{"formula": "Y3Si", "sg": "R-3m", "xc": "r²SCAN", "volume [Å³ per atom]": 30.4}
{"formula": "BaSeP2O8", "sg": "C2/m", "case": "-1.5% biaxial strain in the (001) plane", "xc": "HSE", "volume [Å³ per atom]": 13.7}
{"formula": "FeZr4N2", "sg": "Cmcm", "case": "spins ferromagnetic", "xc": "GGA-PBEsol", "volume [Å³ per atom]": 14.6}
{"formula": "B20 CrGe", "sg": "P2_13", "case": "-2% biaxial strain in the (001) plane", "xc": "MACE-MPA-0 (machine-learned potential)", "volume [Å³ per atom]": 13.4}
{"formula": "C16H11ClO", "sg": "P1", "xc": "HSE06+D3", "volume [Å³ per atom]": 10.3, "measured": "volume = 10.22 Å³/atom (100 K, diffraction)"}
{"formula": "NiUSr2O6", "sg": "Fm-3m", "xc": "GGA-PBEsol", "volume [Å³ per atom]": 13.3}
{"formula": "Mo2WSe4Te2", "sg": "P-6m2", "xc": "SCAN+rVV10", "volume [Å³ per atom]": 22.8}
{"formula": "PtAgMo", "sg": "Cmmm", "xc": "r²SCAN+SOC", "volume [Å³ per atom]": 15.8}
{"formula": "CSe2", "sg": "P4_2/mnm", "xc": "rVV10", "volume [Å³ per atom]": 29.8}
{"formula": "ZnAu5Sr", "sg": "I-4m2", "case": "at 10 GPa", "xc": "PET-MAD-S 1.6 (machine-learned potential)", "volume [Å³ per atom]": 18.1}
{"formula": "In3Ga5Sb5As3", "sg": "Pmm2", "case": "+1.5% biaxial strain in the (100) plane", "xc": "GGA-PBEsol", "volume [Å³ per atom]": 29.0}
{"formula": "Cu3Pt5", "sg": "Cmmm", "xc": "EAM (force field)", "volume [Å³ per atom]": 13.4}
{"formula": "Sn4SSe2Te", "sg": "P4mm", "xc": "GGA-PBEsol", "volume [Å³ per atom]": 27.2}
{"formula": "Al6PdCa", "sg": "P4/mmm", "xc": "r²SCAN", "volume [Å³ per atom]": 19.3}
{"formula": "ZrBa2STe2Se", "sg": "Immm", "xc": "GGA-PBEsol", "volume [Å³ per atom]": 31.6}
{"formula": "Fe3MnB4", "sg": "C2/m", "xc": "r²SCAN", "volume [Å³ per atom]": 8.2}